First-principles data

We ran DFT (LDA) on a sheet of Ge4NF4Cl in Cm (1 layer) (remark: doubtful) and found that its valence band maximum below the vacuum level is 5.27 eV.
When CsKTl2O2 in P-1 is calculated with DFT-r2SCAN, the a is 7.196 Å, the cell parameter along the b axis is 7.408 Å and the unit-cell parameter c is 7.420 Å.
We ran DFT-PBE on the (100) face of Al$_3$As$_2$Bi in I$\bar{4}$m2, tetragonal (10.4 Å thick) (remark: doubtful: it includes the strain energy of another functional's geometry) and found that its γ$_{surf}$ is 0.53 J/m^2.
We ran DFT-PBE on the W$_{Hf}$ defect (site 5 of 5) in Hf$_7$TiC$_4$N$_4$ in Pmm2, orthorhombic (1-in-14 replacement) and found that its energy of substitution is 3.45 eV.
When the v$_{Hf}^{0}$ defect in cubic barium hafnium sulfide (periodic cell with 40 atoms) is calculated with rev-vdW-DF2, the calculated maximum gap around the Fermi energy is 0.913 eV and the calculated HOMO-LUMO gap is 0.000 eV.
When an isolated sheet of ordered Sn$_{0.5}$Ge$_{0.5}$Se in Pmc2$_1$, orthorhombic (3-layer-thick film) is calculated with rev-vdW-DF2 (remark: doubtful), the EA is 4.46 eV.
When BaCaZr2O6 in I-42m is calculated with DFT-PBEsol, the formation energy from the elements is -3.35 eV/atom.
When Au$_2$InGa$_2$ in P6$_3$/mmc, hexagonal is calculated with DFT-PBEsol, the calculated VBM–CBM gap is 0.00 eV.
We ran DFT-PBEsol on InGa$_2$AlP$_3$Sb in Pm, monoclinic and found that its ρ$_{calc}$ is 4.395 g cm⁻³, its average nearest-neighbor distance is 2.423 Å, its a is 6.990 Å, its cell parameter along the b axis is 4.035 Å, its unit-cell parameter c is 13.48 Å and its lattice parameter β (conventional cell) is 99.79 degrees.
When Sc3CoC4 in Immm is calculated with DFT (LDA), the volume per atom is 10.6 Å3/atom. Experiment gives Sc3CoC4 (Immm) a volume of 11.11 Å³/atom (293 K, diffraction).
We ran DFT-PBEsol on the v$_{Cu}^{0}$ defect (16-fold site) in C15b ZrCu$_5$ (in the zirconium-rich limit, using a cell of 24 atoms) and found that its E$_f$ is 1.74 eV.
We ran WC on the (100) face of ordered GaAs$_{0.4}$Sb$_{0.6}$ in Imm2, orthorhombic (4.2 Å thick) and found that its valence band maximum below the vacuum level is 4.91 eV.